DFT results

crystal	symmetry	case	theory	remark	result	experimental value
Zn₃Ta₂O₈ (zinc tantalum oxide)	#15	-	HSE	-	computed widest DOS gap near the Fermi level EF 5.465 eV; computed gap between the highest occupied and lowest unoccupied levels 5.465 eV	band gap = 4.5 eV (powder, UV-Vis diffuse reflectance)
Cs₂GeCl₄Br₂(1 0 0) surface	#139	film thickness 11.1 Å	PET-OMAD-S (machine-learned potential)	-	specific surface energy 0.1 J/m^2	-
Co3Si7	Im-3m	Ga substituting for Si (4-fold site), 1 in 28	r²SCAN	-	a 7.923 angstrom; average nearest-neighbor distance at the 4-coordinate dopant site 2.411 angstrom; per-atom volume change ΔV/V0 0.520 %	-
Sc5Sb3S	P63/mcm	-	r2SCAN+SOC	-	formation energy -1.3 eV/atom	-
MgLaRhSi₂ (magnesium lanthanum rhodium silicide)	#119	-	r2SCAN+SOC	-	electronic DOS in a window of about ±0.4 eV centered on the Fermi energy 0.461 states/eV per atom	-
SrIr2In9	P6/mmm	neutral In-on-Ir antisite, 36-atom cell	N12	-	electronic DOS in a window of about ±0.4 eV centered on the Fermi energy 0.369 states/eV per atom	-
HgP2	Pna21	(100) surface, 4.9 Å film	DFT-LDA	-	ionization potential 4.7 eV	-
NiAgAl₂ intermetallic	#123	neutral Ni antisite on the Al site (Ni_{Al}), simulation box of 32 atoms	r²SCAN	-	electronic DOS in a window of about ±0.4 eV centered on the Fermi energy 0.323 states/eV per atom	-
Ba₂Pt₆GaGe (barium platinum gallium germanide)	#166	neutral Ga antisite on the Pt site (Ga_{Pt}), 30-atom supercell, referenced to the pure elements	r2SCAN+D3(BJ)-ATM	-	formation energy E_f 0.5 eV	-
manganese(1 1 1) surface	#223	film thickness 5.4 Å	GGA-PBEsol	doubtful	electronic DOS in a window of about ±0.2 eV centered on the Fermi energy 1.080 states/eV per atom; spin polarization P close to the Fermi level 7.13 %; max. atomic spin moment ms 3.303 μB	-
TiMnSb (titanium manganese antimonide)	#62	(0 1 0) surface plane, film thickness 3.8 Å	r²SCAN	doubtful	total magnetic moment per atom 0.7 μ_B/atom	-
TaMn₄Rh intermetallic	#216	Ni substitutional on Rh (Ni_{Rh}), 1 out of 4	rMS-RPBEl	doubtful: the average over energy may be far from the value at the Fermi level itself, and can even change the other way	electronic DOS in a window of about ±0.4 eV centered on the Fermi energy 1.224 states/eV per atom	-
PdCu3Ga3	P63/m	(0001) surface, 10.4 Å film	rev-vdW-DF2	-	work function 4.8 eV	-
Ga₄Al₃P₄As₃	#160	neutral As antisite on the Ga site (As_{Ga}) (site 3 of 4), 42-atom supercell, referenced to the pure elements	DFT-LDA	doubtful: it includes the strain energy of another functional's geometry	formation energy E_f 2.2 eV	-
Sr₂Zn₄AlGe₃ (strontium zinc aluminum germanide)	#115	neutral Sr vacancy (V_{Sr}), 30-atom supercell, referenced to the pure elements	BEEF-vdW	doubtful: it includes the strain energy of another functional's geometry	formation energy E_f 2.6 eV	-
Ag₃AsO₃	#161	-	r²SCAN	-	formation energy -0.7 eV/atom	-